DFT results

Formula; Symmetry; measured; Functional; Result
Rb3BiSe3; P213; -; r2SCAN+rVV10; "principal EFG component Vzz at the Bi site -31.1 ×10²¹ V/m²; asymmetry parameter η of the Bi EFG tensor 0.00; magnitude of the Bi quadrupole coupling constant 317 MHz; highest pure quadrupole resonance frequency of bismuth 52.8 MHz; principal EFG component Vzz at the Se site 32.4 ×10²¹ V/m²; asymmetry parameter η of the Se EFG tensor 0.14"
Ti3NbIn2N2; P3m1; -; DFT (r2SCAN); "Im ε_inter at ħω = 0.5 eV 50; Im ε_inter at ħω = 0.75 eV 32; Im ε_inter at ħω = 1 eV 30; Im ε_inter at ħω = 1.25 eV 24; Im ε_inter at ħω = 1.5 eV 20; Im ε_inter at ħω = 2 eV 23"
Na2Ge2S5; Cmcm; volume 24.11 Å³/atom (diffraction); DFT (r2SCAN); average volume per atom 25 Å3/atom
CaYPd4Ga2; P-6m2; -; DFT (r2SCAN); "gallium 4p occupation number per atom 2.3; occupied Ga 4p band centre relative to EF -2.99 eV"
Ca8Ag2In; Cm; -; DFT (r2SCAN); "rigidity modulus 11.4 GPa; Young's modulus 29.8 GPa; lateral contraction ratio ν 0.31; ρ_calc 2.99 g/cm³; incompressibility K 25.1 GPa; universal elastic anisotropy index 0.61"
Pd2PoO4; I41/a; -; DFT (r2SCAN); "density-of-states mass of conduction electrons 2.7 m0; NC (300 K) 1.1e+20 cm^-3; energy of the next conduction band above the lowest one 0.66 eV; effective mass of holes 1.3 m0; density of states effective mass of holes 8.8 m0; effective density of states in the valence band at 300 K 6.6e+20 cm^-3"
CaAgSF; P4/nmm; -; r2SCAN shifted to the HSE06 gap; "refractive index perpendicular to the c axis at 589 nm 2.43; nc(589 nm) 2.40"
Rb2K3NaCl6; C2/m; -; r2SCAN+rVV10; "density-of-states mass of conduction electrons 0.44 m0; NC (300 K) 7.3e+18 cm^-3; energy of the next conduction band above the lowest one 1.95 eV; effective mass of holes 4.8 m0; density of states effective mass of holes 6.2 m0; effective density of states in the valence band at 300 K 3.9e+20 cm^-3"